DFT results

1. lanthanum oxytelluride (space group I4/mmm, tetragonal), single point on the r2SCAN geometry: CAM-B3LYP calculated least direct gap 5.81 eV
2. fcc nickel: BLYP spin moment of Ni 0.67 μB; vs experimental value: ordered moment 0.62 μB (for Ni, neutron scattering)